Compound; Space group; Case; measured; Method; Remark; Computed lowest direct bandgap [eV]
strontium hydroxide; Pnma, no. 62; -; -; r2SCAN+D3; -; 5.02
beryllium telluride; F-43m, no. 216; -; smallest direct gap 4.1 eV (zinc blende, 300 K, optical reflection); r2SCAN+rVV10; -; 4.02
CsLaP4O12; P21; on the r2SCAN structure; -; r2SCAN0; -; 8.28
ClO3PbV; Pnma, no. 62; -; band gap 2.25 eV (powder, diffuse reflectance); vdW-DF2; -; 2.26
RbPb2Br5; I4/mcm; -; optical gap 3.42 eV (polarized optical absorption edge); B3LYP; -; 4.42
cubic perovskite cesium tin chloride; -; -; band gap 2.83 eV (cubic perovskite, powder, 300 K, UV-visible diffuse reflectance); PBE0; -; 1.95
pyrite-type RuS2; Pa-3; on the r2SCAN structure; smallest direct gap 1.85 eV; DD-r2SCANH with spin-orbit coupling; -; 1.60
NaCl-type barium oxide; -; -; smallest direct gap 3.98 eV (NaCl type, single crystal, 2 K, direct gap at X point); B3LYP; -; 3.87
BaIn2O4; P21/c, no. 14; -; band gap 2.8 eV (monoclinic, powder, diffuse reflectance); SCAN; -; 1.79
tetragonal bismuth oxyiodide; P4/nmm, no. 129; -; smallest direct gap 1.94 eV (298 K, optical absorption); r2SCANh; -; 2.75
srebrodolskite (dicalcium ferrite); -; -; -; vdW-DF-cx; -; 0.24
CsTmCdTe3; Cmcm; on the r2SCAN+rVV10 structure; band gap 2.01 eV (orthorhombic); r2SCANh; 4f levels left out; 2.42